Sr2TiHfO6 (Amm2); PBE; ΔH$_{f}$ -3.22 eV atom⁻¹
PbSi$_{3}$C$_{3}$Sn (Pmm2); PET-OMAD-S (machine-learned potential); ΔH$_{f}$ 0.31 eV atom⁻¹
Ga4SbAs2P (P-42m); PBEsol; ΔH$_{f}$ -0.25 eV atom⁻¹
B$_{2}$NP (P$\bar{6}$m2); SCAN (remark: doubtful: it includes the strain energy of another functional's geometry); ΔH$_{f}$ 0.06 eV atom⁻¹
Al8C5 (R-3m); r²SCAN; ΔH$_{f}$ 0.08 eV atom⁻¹
macedonite (PbTiO$_{3}$); TPSS; ΔH$_{f}$ -2.38 eV atom⁻¹; vs experimental value: formation enthalpy = -1198.7 kJ/mol, or -2.4847 eV/atom (macedonite, 298.15 K)
AlB2-type TiB$_{2}$; PBE; ΔH$_{f}$ -1.06 eV atom⁻¹; vs experimental value: formation enthalpy = -324.1 kJ/mol, or -1.12 eV/atom (hexagonal)
LiTaO$_{3}$ (Amm2); LDA; ΔH$_{f}$ -2.90 eV atom⁻¹; vs experimental value: LiTaO3 (rhombohedral, R3c): formation enthalpy = -1416 kJ/mol (powder, 298 K, oxide melt solution calorimetry with thermochemical cycle)
SiGe5P8 (Pm); r²SCAN (remark: doubtful: it includes the strain energy of another functional's geometry); ΔH$_{f}$ 0.22 eV atom⁻¹
CdZn4S5 (R3m); PW91; ΔH$_{f}$ -0.89 eV atom⁻¹
Co3NiTe4 (P2/m); PBE; ΔH$_{f}$ -0.09 eV atom⁻¹
HfSnO$_{4}$ (P$\bar{4}$m2); SevenNet-l3i5 (machine-learned potential); ΔH$_{f}$ -2.49 eV atom⁻¹
RuNiAg (Fmm2); r²SCAN (remark: doubtful: it includes the strain energy of another functional's geometry); ΔH$_{f}$ 0.43 eV atom⁻¹
TiTaMo$_{4}$ (Amm2); AM05 (remark: doubtful: it includes the strain energy of another functional's geometry); ΔH$_{f}$ -0.11 eV atom⁻¹
Sc$_{2}$InGaN$_{4}$ (P2/m); PBEsol; ΔH$_{f}$ -1.01 eV atom⁻¹
Ga$_{3}$AsSb$_{2}$ (P3m1); PET-OMAD-S (machine-learned potential); ΔH$_{f}$ -0.16 eV atom⁻¹